Simulation summary

Task: estimate the r²SCAN result for Sn2Sb2Te4S (P-3m1).
Answer: volumetric mass density 5.98 g cm⁻³, E_compound − E_competing phases 31 meV atom⁻¹ and crystal binding energy relative to isolated atoms 2.84 eV per atom

Task: estimate the HSE06 result for barium orthoborate (Ba3(BO3)2) (R-3c).
Answer: theoretical lowest direct bandgap 6.07 eV

Q: What does the study of a defect (r2SCAN, against HSE06's band edges, with one trapped carrier's self-interaction removed) give for Ga at the Si position in moganite (silicon dioxide) (C2/c)?
A: The defect formation energy E_f (EF at midgap, most favorable chemical potentials) is 0.84 eV.

Q: What does r2SCANh give for Zn7Be8IrS16 (P1)?
A: The enthalpy of formation is -0.97 eV per atom.

Task: estimate the r²SCAN result for a (001)-oriented surface of Mg4Ti5MoO16 (P1) (remark: may be polar).
Answer: specific surface energy 0.92 J m⁻²

Task: estimate the TASK result for La4B6O15 (C2/c).
Answer: theoretical min. direct gap minus Eg (TASK mGGA) 0.02 eV

Q: What does HSE06 give for CsYCdSe3 (Cmcm)?
A: The enthalpy of formation is -1.55 eV per atom.

Task: estimate the r²SCAN result for α-bismuth(III) oxide (spin-paired calculation).
Answer: volume 16.7 Å3/atom
As measured, Bi2O3 (P21/c) has a volume of 16.51 Å³/atom (diffraction).

Q: What does r²SCAN give for LaMnSi2 (Cmcm)?
A: The largest site-resolved magnetic moment is 3.50 μ_B, the net magnetization is 0.00 T, the spin polarization ratio at the Fermi energy (absolute value) is 0.00 % and the energy of the lowest non-ferromagnetic order relative to the ferromagnetic state is -81 meV per magnetic atom.
As measured, it has an ordered moment of 2.07 μB (TbFeSi2 type, for Mn, neutron diffraction) and a net moment of 0.45 μB/atom (extrapolated to infinite field, at 4.2 K, by magnetic measurements, on a polycrystal).

Task: estimate the r2SCAN+U, at the ground state's structure result for Gd(SeO3)Cl (Pnma).
Answer: predicted Ce³⁺ 5d level position below the host CBM 0.41 eV

Q: What does r²SCAN give for TiFe5 (F-43m)?
A: The volumetric mass density is 7.10 g cm⁻³, the E_compound − E_competing phases is 5 meV atom⁻¹, the crystal binding energy relative to isolated atoms is 4.77 eV per atom and the density of states at the Fermi level is 0.41 per eV per atom.

Q: What does r²SCAN give for AgP2 (P21/c)?
A: The volumetric mass density is 4.97 g cm⁻³, the E_compound − E_competing phases is 1 meV atom⁻¹ and the crystal binding energy relative to isolated atoms is 3.27 eV per atom.
Experimentally, AgP2 (P21/c) has a density of 5.01 g/cm³.

Q: What does r²SCAN give for NdPtSb (P63mc) (remark: 4f moments left out)?
A: The magnetic moment per atom is 0.00 μB per atom.

Q: What does r²SCAN give for a (010)-oriented surface of ScTi4N5 (Immm) (remark: on (010), N next to Ti, H to N and Ti)?
A: The NH3 dissociation barrier relative to the adsorbed molecule at the r2SCAN level is 0.85 eV, the r2SCAN NH3(g) dissociative chemisorption barrier is 0.13 eV and the NH3 dissociation TS energy (r2SCAN) is 0.133 eV.

Task: estimate the r2SCAN+rVV10 result for NpTe3 (Cmcm).
Answer: volumetric mass density 8.34 g cm⁻³, E_compound − E_competing phases -25 meV atom⁻¹, crystal binding energy relative to isolated atoms 4.07 eV per atom and density of states at the Fermi level 0.28 per eV per atom

Q: What does r2SCAN+rVV10 give for ScBe3As3 (R-3)?
A: The volumetric mass density is 4.29 g cm⁻³, the E_compound − E_competing phases is -16 meV atom⁻¹ and the crystal binding energy relative to isolated atoms is 4.19 eV per atom.

Task: estimate the r²SCAN result for a (113)-oriented surface of Pt5CdSi (P4/mmm).
Answer: vacuum work function 5.09 eV

Task: estimate the a search for surface states (r2SCAN) result for Sr2CaTeO6 (P21/c) (remark: may differ on a face or cut of like energy).
Answer: theoretical intrusion of empty surface bands into the bulk gap 1.59 eV, theoretical band gap narrowing due to occupied surface states 0.73 eV and theoretical combined extension of occupied and unoccupied surface states into the gap 2.32 eV

Q: What does r2SCAN+rVV10 give for CeAl2Ge2 (P-3m1)?
A: The enthalpy of formation is -0.50 eV per atom.

Task: estimate the r2SCAN+D4 result for Sb2TeS6 (C2/m).
Answer: volume 23.9 Å3/atom

Task: estimate the r2SCAN+D4 result for Zn8SbP7Se8S16 (Cm).
Answer: magnetic moment per atom 0.00 μB per atom

Q: What does r²SCAN give for Pr3Pt8Pb (R3m)?
A: The volumetric mass density is 15.44 g cm⁻³, the E_compound − E_competing phases is -17 meV atom⁻¹ and the density of states at the Fermi level is 0.55 per eV per atom.

Task: estimate the r²SCAN result for a (31-2)-oriented surface of LaAc4Pt4 (C2/m).
Answer: specific surface energy 0.66 J m⁻²

Q: What does r2SCAN+rVV10 give for Cs2Se2 (Immm)?
A: The volume is 47.0 Å3/atom.

Task: estimate the r2SCAN+rVV10 result for Hf6N5 (C2/m).
Answer: shear elastic modulus 139 GPa and Young's modulus E 353 GPa

Task: estimate the r²SCAN result for Gd2HgS4 (Fd-3m).
Answer: theoretical Eg 0.66 eV

Task: estimate the a learned potential, harmonic, on a structure that the potential relaxed and DFT didn't result for Hg7Zn24SnSe32 (Cm).
Answer: frequency of the softest zone-centre optic mode with a machine-learning interatomic potential (negative when imaginary) 8 1/cm, highest zone-centre mode wavenumber from an ML force field neglecting LO/TO splitting 241 1/cm, MLIP-predicted frequency of the softest cell-doubling mode (negative for an unstable mode) -8 1/cm, largest imaginary phonon frequency from a machine-learning potential (given as negative, 0 if none) -8 1/cm and maximum phonon frequency (machine-learning potential) 251 1/cm

Q: What does HSE06 give for Sr4LaO(BO3)3 (Cm)?
A: The theoretical lowest direct bandgap is 5.72 eV and the theoretical electronic band gap Eg with SOC included is 5.72 eV.

Task: estimate the r²SCAN result for a (110)-oriented surface of Zr4BN (Imma).
Answer: vacuum work function 3.60 eV

Q: What does HSE06 give for thallous phosphate (Tl3PO4) (P63)?
A: The volume is 21.8 Å3/atom.

Q: What does the study of adsorption in HSE06+D4 (starting from r2SCAN's structures) give for a (001)-oriented surface of La2MoN3 (Immm)?
A: The energy of adsorption of chlorine from D4-corrected HSE06 is -2.37 eV.

Task: estimate the r²SCAN result for GaV2O4 (I41/amd).
Answer: shear elastic modulus 76 GPa and Young's modulus E 203 GPa